Calculated properties

Formula & Space group & Case & Method & Remark & Result & expt. \\
\hline
Tl2AuTaSe4 & C2 & - & vdW-DF-cx & - & ρ$_{calc}$ 8.28 g cm⁻³ & - \\
Ga$_4$Ti$_2$Ca & I4/mmm & - & DFT (r2SCAN) & - & ΔH$_f$ -0.49 eV atom⁻¹ & - \\
VMnBaF$_6$ & R3 & - & DFT (PBE) & - & net magnetization 0.22 μ_B/atom & - \\
Fe$_4$Na$_3$O$_8$ & C2/m & - & DFT (r2SCAN) & the magnetic order is undecided & largest atomic magnetic moment 3.90 μB; volume magnetization μ$_{0M}$ 0.00 T; ferromagnetic stabilization energy relative to the lowest competing magnetic order -65.5 meV per magnetic atom & - \\
Ni$_2$Li$_3$O$_2$F$_3$ & I4/mmm & - & r²SCAN+U & - & ΔH$_f$ -2.36 eV atom⁻¹ & - \\
rutile PdF2 & P42/mnm & - & DFT (PBE) & - & ρ$_{calc}$ 5.51 g cm⁻³; cohesive energy E$_c$ 3.12 eV atom⁻¹ & density 5.76 g/cm³ (tetragonal, 298 K); PdF2 (phase not stated): cohesive energy 3.46 eV per atom (heats of formation) \\
CrNiBr$_4$ & Pc & - & a test of r²SCAN+U+rVV10's magnetic order (no splitting calculated) & - & average altermagnetic spin splitting (HSE06) 0.000 eV & - \\
GaZnPt & P4/nmm & - & DFT (r2SCAN) & - & ΔH$_f$ -0.53 eV atom⁻¹ & - \\
MnAg$_2$Te$_2$ & Ibam & - & DFT (PBE) & - & ρ$_{calc}$ 7.50 g cm⁻³; formation energy with respect to competing phases 18 meV per atom; cohesive energy E$_c$ 2.86 eV atom⁻¹; DOS at the Fermi level 0.10 per eV per atom & - \\
Sc4Pt7Ga6 & R-3m & - & DFT (r2SCAN) & - & ΔH$_f$ -0.97 eV atom⁻¹ & - \\
Ag$_3$RbSe$_2$ & C2/m & - & hybrid DFT (HSE06) & - & theoretical energy gap 0.82 eV & - \\
ZnCo7O8 & P3m1 & - & r²SCAN+U & - & cell volume per atom 11.9 Å³/atom & - \\
zinc aluminum sulfide & I-4 & - & r²SCAN+rVV10 & - & net magnetization 0.00 μ_B/atom & - \\
PbHgF6 & I4122 & - & DFT (PBEsol) & - & ρ$_{calc}$ 8.31 g cm⁻³ & - \\
lithium iron orthosilicate & Pmn2$_1$ & - & DFT (PBE) & - & largest atomic magnetic moment 3.17 μB; volume magnetization μ$_{0M}$ 0.00 T; ferromagnetic stabilization energy relative to the lowest competing magnetic order -9 meV per magnetic atom & - \\
VSn$_3$Sr$_4$O$_{12}$ & P2$_1$ & - & a learned potential, harmonic, on a structure that the potential relaxed and DFT didn't & - & wavenumber of the lowest-lying q = 0 optical phonon computed with an ML potential (negative for an unstable mode) 61 cm^-1; maximum phonon frequency at Γ from a machine-learned interatomic potential (no NAC) 891 cm^-1; MLIP-predicted frequency of the softest cell-doubling mode (negative for an unstable mode) 58 cm^-1; largest imaginary phonon frequency from a machine-learning potential (given as negative, 0 if none) 0 cm^-1; phonon ω$_{max}$ (MLIP) 892 cm^-1; mean phonon frequency ⟨ω⟩ (MLIP) 328 cm^-1 & - \\
GdCaB$_8$ & Cmmm & - & DFT (r2SCAN) & - & ΔH$_f$ -0.55 eV atom⁻¹ & - \\
InPtY & P-62m & - & DFT (r2SCAN) & - & cell volume per atom 21.7 Å³/atom & - \\
Zn$_3$PtNiGd & R3m & - & r²SCAN+rVV10 & - & largest atomic magnetic moment 7.07 μB; volume magnetization μ$_{0M}$ 0.00 T; abs(P(E$_F$)) 0.0 %; ferromagnetic stabilization energy relative to the lowest competing magnetic order -6.4 meV per magnetic atom & - \\
ReLi$_2$O$_3$ & P4/mmm & - & DFT (r2SCAN) & - & ΔH$_f$ -1.70 eV atom⁻¹ & - \\
SrGeTeO$_6$ & P312 & - & AFQMC on cohesion (with the RPA's size correction) & - & cohesive energy from auxiliary-field quantum Monte Carlo 4.72 eV atom⁻¹; proportion of the cohesion energy arising from correlation effects 47 % & - \\
InHf & P4/mmm & without spin polarization & DFT (r2SCAN) & - & cell volume per atom 21.3 Å³/atom & - \\
calcium carbonate & Ama2 & - & DFT (r2SCAN) & - & cell volume per atom 12.2 Å³/atom & volume 12.51 Å³/atom (293 K, diffraction) \\
iron monosulfide & P4/nmm & - & hybrid DFT (HSE06) & - & largest atomic magnetic moment 3.30 μB; volume magnetization μ$_{0M}$ 0.00 T & FeS (hexagonal): ordered moment 4 μB (for Fe, neutron diffraction) \\
La$_2$GeI$_2$ & Pmmn & - & hybrid DFT (HSE06) & - & theoretical energy gap 0.29 eV & - \\
Li2MnOTe & P4/mmm & - & DFT (PBE) & - & ρ$_{calc}$ 4.82 g cm⁻³; formation energy with respect to competing phases 57 meV per atom; cohesive energy E$_c$ 3.71 eV atom⁻¹ & - \\
magnesium thioaluminate & Pc & - & hybrid DFT (HSE06) & - & theoretical minimum direct band gap 4.91 eV & MgAl2S4 (Pnma): optical gap 4.33 eV (at 13 K, by optical absorption, on a single crystal) \\
Lu3CrO6 & R-3 & - & r²SCAN+U & - & cell volume per atom 12.8 Å³/atom & - \\
ordered CsBa$_{0.5}$Ca$_{0.5}$Sb & P4/nmm & - & r²SCAN+rVV10 & - & ΔH$_f$ -0.99 eV atom⁻¹ & - \\
AlAuEu & Pnma & - & DFT (r2SCAN) & - & cell volume per atom 22.3 Å³/atom & - \\
NaLiMoO4 & I-4 & - & DFT (r2SCAN) & - & ΔH$_f$ -2.24 eV atom⁻¹ & - \\
AlCoSi & I4/mmm & - & DFT (r2SCAN) & - & theoretical energy gap 0.00 eV & - \\